BaPb2P2 in P-3m1 / LDA / volume 29 Å³ per atom
NbZr2CN2 in P3m1, no. 156 / PBEsol / volume 12 Å³ per atom
NiAs-type scandium monotelluride, -2.4% uniaxial strain along [0001] / PBE / volume 26 Å³ per atom
2H-SiC in P63mc / PBEsol / volume 10 Å³ per atom; vs experiment: volume 10.34 Å³/atom (diffraction)